Computed values

Calculations on zinc blende mercury selenide with LDA yield a shear modulus (Hill average) of 14.81 GPa, a Young's modulus (Hill average) of 40.94 GPa, an elastic constant C11 of 68.07 GPa, an elastic constant C12 of 52.74 GPa, an elastic constant C44 of 22.97 GPa and a Poisson's ratio (Hill average) of 0.382. When it is measured, the shear modulus is 14.8 GPa (isotropic average of measured elastic constants), the C11 is 62.2 GPa (zinc blende, 292 K, ultrasound), the C12 is 51.9 GPa, the C44 is 22.7 GPa (ultrasonic wave velocities) and the Poisson's ratio is 0.361 (isotropic average of measured elastic constants).